First-principles data

According to PBE, Ti2SbS (space group P63/mmc) has an incompressibility of 113 GPa. At the r2SCAN level, Ni3ZnO4 (space group Pm-3m) shows an incompressibility of 211 GPa. According to r2SCAN, CaScAs2 (space group R-3m) (no spin) has an incompressibility of 66 GPa. At the r2SCAN level, InTi5C4 (space group R3m) shows an incompressibility of 185 GPa. According to r2SCAN+rVV10, Ba4Mo9S22 (space group P1) has an incompressibility of 51 GPa. According to r2SCAN+rVV10, Tm3TiBi5 (space group P63/mcm) has an incompressibility of 70 GPa. According to r2SCAN, Li2WO4 (space group C2/c) has an incompressibility of 18 GPa. At the r2SCAN level, AlB2-type CrB2 shows an incompressibility of 228 GPa. In experiments on it, the bulk modulus is 230 GPa (powder, high-pressure X-ray diffraction). At the r2SCAN level, Ta2W (space group I4/mmm) shows an incompressibility of 234 GPa. According to PBE, In2CuPd2Tb (space group P-3m1) has an incompressibility of 95 GPa. At the PBE level, Mg2Er (space group I4/mmm) shows an incompressibility of 39 GPa. According to r2SCAN+rVV10, LiMo2O4 (space group C2/m) has an incompressibility of 130 GPa. According to r2SCAN, Al4NpCa (space group F-43m) has an incompressibility of 68 GPa. At the r2SCAN+U level, FeO2H (space group P213) shows an incompressibility of 180 GPa. Experiment gives FeO2H (phase not stated) a bulk modulus of 111 GPa. At the r2SCAN level, Ni3CoGe3Sb (space group Pm) (treated as non-magnetic) shows an incompressibility of 138 GPa. At the r2SCAN+rVV10 level, Cu2GaSe2I (space group I-4m2) shows an incompressibility of 63 GPa. According to PBE, Ir3Ru5Y4B8 (space group C2) has an incompressibility of 188 GPa. At the r2SCAN+rVV10 level, WMoO5Cl2 (space group P-1) shows an incompressibility of 37 GPa. At the r2SCAN+rVV10 level, FeTiTe (space group F-43m) shows an incompressibility of 162 GPa. According to r2SCAN+U, Re4Cr3CeO12 (space group Im-3) has an incompressibility of 232 GPa. According to r2SCAN, Ag2KSiTe4 (space group I-42m) has an incompressibility of 30 GPa. According to r2SCAN, Hg4CsAs3 (space group P4/mmm) has an incompressibility of 27 GPa. According to r2SCAN, Fe2SrSi2 (space group I4/mmm) (treated as non-magnetic) has an incompressibility of 75 GPa. At the r2SCAN level, BaIn2Bi2 (space group P63/mmc) shows an incompressibility of 34 GPa.